[EAM (force field)] body-centered cubic wolfram, biaxially strained by +1% in the (111) plane: energy relative to the unstrained cell = 5.403 meV/atom, mean in-plane stress, positive in tension = 5.595 GPa
[PBEsol] ScGaN₂ (space group R-3m), under an applied pressure of 8 GPa: mean electron effective mass = 0.47 m_e
[PET-OMat-S+D3(BJ) (machine-learned potential)] ScInGaN₃ (space group P3m1): bulk modulus = 193 GPa
[HSE06@PBE] Na₂HgO₂ (space group I4/mmm): calculated smallest direct gap = 3.183 eV
[PBEsol] Al₂TaRu₃ (space group P4/mmm): lowest optical phonon at the zone centre (negative if imaginary) = 92.09 cm⁻¹, resistivity from phonons at 300 K (in the basal plane) = 8.733 μΩ cm, resistivity from phonons at 300 K (along c) = 9.328 μΩ cm, electron-phonon coupling constant λ = 0.203, electrons' mean free path at 300 K = 17.01 nm
[r2SCAN] Ag₂In₃ (space group P-3m1) (remark: without LO-TO splitting): highest zone-center phonon frequency = 132 cm-1
[HSE06@PBE] wurtzite zinc telluride, under an applied pressure of 6 GPa: calculated smallest direct gap = 2.534 eV; vs expt.: ZnTe (P63mc): band gap 2.3 eV (nanostructure, micro-photoluminescence of single nanowires at room temperature)
[PBEsol] 1T-lithium titanium disulfide, biaxially strained by +0.8% in the (11-20) plane: phonon-limited resistivity at 300 K = 81.1 μΩ cm